First-principles data

HSE06 hybrid DFT run on Ti2RhNi8 (C2/m) finished: theoretical bandgap = 0.00 eV
DFT (PBEsol) run on Ag2FeSnS4 (No. 42), (001) in-plane biaxial strain of -2% finished: theoretical bandgap = 0.00 eV
HSE06 hybrid DFT run on PbZnSSe (R3m) finished: theoretical bandgap = 0.93 eV
HSE06 hybrid DFT run on C3H6MoN2O6 (P21/m), at 1.5 GPa finished: theoretical bandgap = 4.04 eV
HSE12s+SOC run on Zr5Ta (No. 189) finished: theoretical bandgap = 0.00 eV
HSE06 hybrid DFT run on Sn2PtS6, two-dimensional crystal finished: theoretical bandgap = 2.43 eV
r2SCAN meta-GGA run on In5GaSe8 (No. 82), keeping the In5GaS8 lattice finished: theoretical bandgap = 0.00 eV
HSE06 hybrid DFT run on In4B2N4AsP (No. 8) finished: theoretical bandgap = 0.43 eV
DFT (PBEsol) run on BaAuP (No. 119), keeping the SrAuP lattice finished: theoretical bandgap = 0.00 eV
DD-RSH-CAM+SOC run on SnPt2S3Se3 (No. 156) finished: theoretical bandgap = 0.98 eV
HSE06 hybrid DFT run on CaNaAuGeS4 (No. 5), (010) in-plane biaxial strain of -1.5% finished: theoretical bandgap = 2.80 eV
B3PW91 run on HfTi2SnS8 (No. 156), at a pressure of 2 GPa finished: theoretical bandgap = 1.49 eV
HSE06 hybrid DFT run on BaSrGeAs2 (No. 4), (001) in-plane biaxial strain of -0.75% finished: theoretical bandgap = 1.00 eV
HSEsol run on zircon (ZrSiO4) finished: theoretical bandgap = 6.43 eV [experiment: band gap 7.1 eV (estimate from synchrotron-excited luminescence spectra)]
r2SCAN meta-GGA run on TaNO (No. 12), (100) in-plane biaxial strain of +1.6% finished: theoretical bandgap = 2.41 eV [experiment: unstrained TaNO (C2/m): optical gap 2.15 eV (roughly, at an unstated temperature)]
PBE0+SOC run on C4H4TlI3N2 (No. 2), uniaxial strain ∥ [010]: -0.75% finished: theoretical bandgap = 3.37 eV
GW (G₀W₀@PBE) run on tetragonal PtS, (001) in-plane biaxial strain of -0.75% finished: theoretical bandgap = 1.04 eV [experiment: unstrained PtS (tetragonal, B17, P42/mmc): optical gap 0.8 eV (polycrystal)]
HSE06 hybrid DFT run on Ti6CoPt (No. 139), under biaxial strain of +2% in the (001) plane, other dimensions fixed finished: theoretical bandgap = 0.00 eV
LAK run on Ti4Pd2Si3Ge (No. 38) finished: theoretical bandgap = 0.00 eV
DFT (PBEsol) run on AuPd5 (C2/m), at 16 GPa finished: theoretical bandgap = 0.00 eV
r2SCAN meta-GGA run on cubic Laves phase TiCr2, uniaxial strain ∥ [111]: +1.2% finished: theoretical bandgap = 0.00 eV
HSE06+D3(BJ) run on fluorite-type SiO2 (Fm-3m) finished: theoretical bandgap = 3.60 eV [experiment: SiO2 (phase not stated): band gap 9.0 eV (300 K)]
HSE06 hybrid DFT run on LiCuAlGaSe4 (No. 39) finished: theoretical bandgap = 1.67 eV
HSE06 hybrid DFT run on CoGaAl2 (No. 63), (010) in-plane biaxial strain of -2% finished: theoretical bandgap = 0.00 eV
DFT (PBEsol) run on In4Ga2P5As (No. 156) (remark: doubtful: the gap is so narrow that the bands may be crossed or inverted) finished: theoretical bandgap = 0.09 eV
HSE06 hybrid DFT run on Co9InSn2 (P-3m1), on the lattice of Co9AuSn2 finished: theoretical bandgap = 0.00 eV
r2SCAN+D3(BJ) run on C6H6N2O2 (No. 33) finished: theoretical bandgap = 2.88 eV
DFT (PBEsol) run on MgZnHg2SeTe3 (Pmm2) finished: theoretical bandgap = 0.23 eV
HSE06 hybrid DFT run on CsKAu2Cl8 (C2), +3% shear strain between [010] and [001] finished: theoretical bandgap = 3.35 eV
HSE06 hybrid DFT run on Zr4S6SeTe (No. 156) finished: theoretical bandgap = 0.00 eV
SOGGA11 run on Mg2MnN3 (No. 2), uniaxial strain ∥ [001]: -3% (remark: doubtful: the gap is so narrow that the bands may be crossed or inverted) finished: theoretical bandgap = 0.07 eV
HSE06+D3 run on C12H4F4Cl2Se2 (No. 2), uniaxial strain ∥ [010]: -0.5% finished: theoretical bandgap = 2.62 eV